Ga4S4SeTe [C2/m]
functional: GGA-PBEsol
lattice constant a: 10.19 Å
lattice constant b: 4.230 Å
lattice constant c: 10.21 Å
density: 5.318 g/cm³
mean distance to the nearest neighbour: 2.553 Å
β of the conventional cell: 119.4 °

La5SbBi4 [I4/m], +1% uniaxial strain along [001]
functional: r²SCAN
lattice constant a: 10.48 Å
lattice constant c: 6.704 Å
density: 7.447 g/cm³
mean distance to the nearest neighbour: 3.298 Å
shortest distance from La to its first shell of neighbours: 3.283 Å
longest distance from La to its first shell of neighbours: 3.352 Å

CsGeO6Cl [P312], -1.6% uniaxial strain along [11-20]
functional: HSE
lattice constant a: 4.726 Å
lattice constant c: 6.817 Å
density: 4.295 g/cm³
mean distance to the nearest neighbour: 1.831 Å
shortest distance from Cs to its first shell of neighbours: 3.005 Å
longest distance from Cs to its first shell of neighbours: 3.020 Å

W3Ti2Si2C7 [R3m], -1% uniaxial strain along [0001]
functional: r²SCAN
lattice constant a: 3.209 Å
lattice constant c: 57.42 Å
density: 7.662 g/cm³
mean distance to the nearest neighbour: 1.964 Å
shortest distance from Ti to its first shell of neighbours: 1.973 Å
longest distance from Ti to its first shell of neighbours: 2.135 Å

Co6PtNi [C2/m], +2.4% uniaxial strain along [100]
functional: GGA-PBEsol
lattice constant a: 8.080 Å
lattice constant b: 3.500 Å
lattice constant c: 7.091 Å
density: 11.28 g/cm³
mean distance to the nearest neighbour: 2.438 Å
shortest distance from Ni to its first shell of neighbours: 2.437 Å

Sr3HfTiO7 [I4mm], +0.75% biaxial strain in the (110) plane
functional: r²SCAN
lattice constant a: 4.023 Å
lattice constant c: 20.73 Å
density: 5.951 g/cm³
mean distance to the nearest neighbour: 2.142 Å
shortest distance from Ti to its first shell of neighbours: 1.932 Å
longest distance from Ti to its first shell of neighbours: 2.012 Å

CH8N4O4S [P-1]
functional: r2SCAN+D3(BJ)
lattice constant a: 5.887 Å
lattice constant b: 7.370 Å
lattice constant c: 7.657 Å
density: 1.861 g/cm³
mean distance to the nearest neighbour: 1.172 Å

Cu2CdGeSe2Te2 [P1], P1 order with 67% unlike pairs
functional: r²SCAN
lattice constant a: 5.914 Å
lattice constant b: 5.906 Å
lattice constant c: 7.260 Å
density: 5.819 g/cm³
mean distance to the nearest neighbour: 2.485 Å

Au4InSb3 [Cmmm], +0.75% biaxial strain in the (010) plane
functional: r²SCAN
lattice constant a: 8.129 Å
lattice constant b: 11.31 Å
lattice constant c: 4.053 Å
density: 11.30 g/cm³
mean distance to the nearest neighbour: 2.826 Å
shortest distance from Au to its first shell of neighbours: 2.821 Å

CuBC4N4 (copper(I) tetracyanoborate) [P-43m]
functional: HSE
lattice constant a: 5.441 Å
density: 1.839 g/cm³
mean distance to the nearest neighbour: 1.277 Å
measured: a = 5.431 Å (X-ray diffraction), density 1.849 g/cm³ (from X-ray cell)

Ti2Fe2Ir2SnAl [P-4m2], -2% uniaxial strain along [110]
functional: r²SCAN
lattice constant a: 4.205 Å
lattice constant c: 6.344 Å
density: 10.92 g/cm³
mean distance to the nearest neighbour: 2.610 Å
shortest distance from Fe to its first shell of neighbours: 2.600 Å
longest distance from Fe to its first shell of neighbours: 3.312 Å

Ba4Ta2O9 [P63/m], at 12 GPa
functional: r²SCAN
lattice constant a: 5.945 Å
lattice constant c: 15.55 Å
density: 7.362 g/cm³
mean distance to the nearest neighbour: 2.106 Å
shortest distance from O to its first shell of neighbours: 1.871 Å
longest distance from O to its first shell of neighbours: 2.117 Å
measured: Ba4Ta2O9 (P63/m) at ambient pressure: a = 6.189, c = 16.128 Å (diffraction)

CF4 (perfluoromethane) [Cmc2_1], at 3 GPa
functional: HSE06+D3
lattice constant a: 6.918 Å
lattice constant b: 7.342 Å
lattice constant c: 4.344 Å
density: 2.649 g/cm³
mean distance to the nearest neighbour: 1.322 Å
shortest distance from C to its first shell of neighbours: 1.320 Å

C14H24Ge2 [C2/m], at 2 GPa
functional: HSE06+D3
lattice constant a: 13.45 Å
lattice constant b: 10.19 Å
lattice constant c: 5.381 Å
density: 1.596 g/cm³
mean distance to the nearest neighbour: 1.133 Å
shortest distance from H to its first shell of neighbours: 1.080 Å

C8H6Cl2N2 [Pca2_1]
functional: r2SCAN+D3(BJ)
remark: doubtful
lattice constant a: 13.71 Å
measured: a = 13.934, b = 5.64, c = 10.359 Å (293 K, diffraction, on the paper's own axes)

Ti2CoPt2CuAl2 [P-4m2]
functional: GGA-PBEsol
remark: not the ground state
lattice constant a: 4.283 Å
lattice constant c: 6.077 Å
density: 9.866 g/cm³
mean distance to the nearest neighbour: 2.620 Å
shortest distance from Pt to its first shell of neighbours: 2.614 Å
longest distance from Pt to its first shell of neighbours: 2.637 Å

W2Ru5 [R-3m]
functional: r²SCAN
lattice constant a: 2.726 Å
lattice constant c: 46.62 Å
density: 14.50 g/cm³
mean distance to the nearest neighbour: 2.704 Å
shortest distance from W to its first shell of neighbours: 2.723 Å
longest distance from W to its first shell of neighbours: 2.759 Å

TaNb2W5 [Fmmm]
functional: r²SCAN
lattice constant a: 6.418 Å
lattice constant b: 6.423 Å
lattice constant c: 12.87 Å
density: 16.10 g/cm³
mean distance to the nearest neighbour: 2.777 Å

LuAgS2 [I41md]
functional: HSE
lattice constant a: 5.347 Å
lattice constant c: 11.94 Å
density: 6.750 g/cm³
mean distance to the nearest neighbour: 2.672 Å
shortest distance from Lu to its first shell of neighbours: 2.664 Å
longest distance from Lu to its first shell of neighbours: 2.719 Å

CuN3 (cuprous azide) [I4_1/amd]
functional: r2SCAN+rVV10
lattice constant a: 7.819 Å
lattice constant c: 5.845 Å
density: 3.924 g/cm³
mean distance to the nearest neighbour: 1.372 Å
shortest distance from Cu to its first shell of neighbours: 1.931 Å
longest distance from Cu to its first shell of neighbours: 1.931 Å
measured: CuN3 (I41/a): density 3.26 g/cm³

Al4Te4BrClI2 [P1]
functional: HSE06+D3
lattice constant a: 7.938 Å
lattice constant b: 7.970 Å
lattice constant c: 8.259 Å
density: 3.685 g/cm³
mean distance to the nearest neighbour: 2.439 Å

thiourea (thiocarbamide) phase VI, at 1 GPa
functional: r2SCAN+D3(BJ)
lattice constant a: 6.923 Å
lattice constant b: 24.61 Å
lattice constant c: 5.490 Å
density: 1.621 g/cm³
mean distance to the nearest neighbour: 1.140 Å
shortest distance from S to its first shell of neighbours: 1.707 Å

La2Cu2O5 [Pbam], -0.8% biaxial strain in the (100) plane
functional: r²SCAN
lattice constant a: 5.490 Å
lattice constant b: 10.42 Å
lattice constant c: 3.863 Å
density: 7.287 g/cm³
mean distance to the nearest neighbour: 2.035 Å
shortest distance from Cu to its first shell of neighbours: 1.903 Å
measured: La2Cu2O5 (Pbam): a = 5.546, b = 10.472, c = 3.88 Å (296 K, diffraction, on the paper's own axes)

Na2HgSnS2Te2 [Fmm2], +0.5% uniaxial strain along [001]
functional: HSE
lattice constant a: 8.356 Å
lattice constant b: 8.967 Å
lattice constant c: 13.89 Å
density: 4.367 g/cm³
mean distance to the nearest neighbour: 2.612 Å
shortest distance from Na to its first shell of neighbours: 2.737 Å

TiCu3Al8 [C222], at 3 GPa
functional: r²SCAN
lattice constant a: 4.964 Å
lattice constant b: 8.841 Å
lattice constant c: 8.223 Å
density: 4.181 g/cm³
mean distance to the nearest neighbour: 2.524 Å
shortest distance from Ti to its first shell of neighbours: 2.482 Å

TiCr2 [Fd-3m]
functional: r²SCAN
lattice constant a: 6.808 Å
density: 6.394 g/cm³
mean distance to the nearest neighbour: 2.545 Å
shortest distance from Cr to its first shell of neighbours: 2.407 Å
longest distance from Cr to its first shell of neighbours: 2.407 Å
measured: a = 6.91 Å

MoSeTe [Cm], -0.5% biaxial strain in the (100) plane
functional: r2SCAN+rVV10
lattice constant a: 28.14 Å
lattice constant b: 3.407 Å
lattice constant c: 5.896 Å
density: 7.248 g/cm³
mean distance to the nearest neighbour: 2.594 Å
shortest distance from Te to its first shell of neighbours: 2.702 Å

wadsleyite (dimagnesium silicate), +2.4% biaxial strain in the (001) plane
functional: r²SCAN
lattice constant a: 5.831 Å
lattice constant b: 11.70 Å
lattice constant c: 8.093 Å
density: 3.384 g/cm³
mean distance to the nearest neighbour: 1.793 Å
shortest distance from Si to its first shell of neighbours: 1.646 Å
measured: Mg2SiO4 (Imma): a = 5.7, b = 11.438, c = 8.257 Å (diffraction, on the paper's own axes); unstrained Mg2SiO4 (wadsleyite, Imma): density 3.47 g/cm³

Ti2Ag [I4/mmm], -1.5% uniaxial strain along [001]
functional: r²SCAN
lattice constant a: 2.961 Å
lattice constant c: 11.67 Å
density: 6.612 g/cm³
mean distance to the nearest neighbour: 2.823 Å
shortest distance from Ti to its first shell of neighbours: 2.788 Å
longest distance from Ti to its first shell of neighbours: 2.961 Å
measured: unstrained Ti2Ag (MoSi2 type (C11b), I4/mmm): a = 2.95 Å

La5As4Bi [I4/mmm], -1% uniaxial strain along [110]
functional: r²SCAN
lattice constant a: 4.436 Å
lattice constant c: 31.46 Å
density: 6.456 g/cm³
mean distance to the nearest neighbour: 3.079 Å
shortest distance from Bi to its first shell of neighbours: 3.119 Å
longest distance from Bi to its first shell of neighbours: 3.294 Å

Sn4S5Se2Te [P3m1], -0.75% uniaxial strain along [11-20]
functional: r2SCAN+D3(BJ)
lattice constant a: 3.750 Å
lattice constant c: 24.55 Å
density: 5.138 g/cm³
mean distance to the nearest neighbour: 2.631 Å
shortest distance from Sn to its first shell of neighbours: 2.587 Å
longest distance from Sn to its first shell of neighbours: 2.883 Å

SnGe5 [Cm], at 2 GPa
functional: r²SCAN
lattice constant a: 15.18 Å
lattice constant b: 4.061 Å
lattice constant c: 9.723 Å
density: 5.552 g/cm³
mean distance to the nearest neighbour: 2.464 Å
shortest distance from Ge to its first shell of neighbours: 2.412 Å